alpha-SnSe (Pnma, orthorhombic) / r2SCAN+rVV10 / lattice parameter a 11.59 Å / unit-cell parameter b 4.130 Å / c-axis lattice parameter 4.572 Å / ρ_calc 5.997 g/cm3 / mean NN distance 2.755 Å / average layer spacing d_avg 5.797 Å [expt.: a = 11.515, b = 4.159, c = 4.451 Å (on the paper's own axes), density 6.18 g/cm³ (theoretical (fully dense) density)]
WGe2 (I4/mmm), Ru substituting for W, 1 in 9 / revTPSS (remark: doubtful: it includes the strain energy of another functional's geometry) / energy of substitution 0.0 eV
Pt2NiSi4 (R-3m) / HISS / calculated band gap 0.0 eV
Ca1 O7 Ti2 Zr1 (C2, monoclinic), substitutional F on the O site (site 3 of 4), site fraction 1/21 / DFT (r2SCAN) / net μ_spin per cell 1 Bohr magnetons / largest local magnetic moment (spin contribution) 0.581 Bohr magnetons